DFT results

3C-SiC, (001) in-plane biaxial strain of -1%
functional: DFT (PBE)
remark: without LO-TO splitting
highest-frequency Γ mode without LO–TO splitting: 789 cm-1
lab value: unstrained SiC (3C (zinc blende), F-43m): highest zone-centre phonon = 797.5 cm⁻¹ (292 K, FTIR reflectance)

CuAl (P4/mmm), (110) in-plane biaxial strain of -1%
functional: DFT (PBE)
remark: without LO-TO splitting
highest-frequency Γ mode without LO–TO splitting: 258 cm-1

Mg4Se3S (Pm-3m)
functional: DFT (PBE)
remark: without LO-TO splitting
highest-frequency Γ mode without LO–TO splitting: 228 cm-1

PdNi3 (Fm-3m), at a pressure of 2 GPa
functional: MEAM (force field)
remark: without LO-TO splitting
highest-frequency Γ mode without LO–TO splitting: 281 cm-1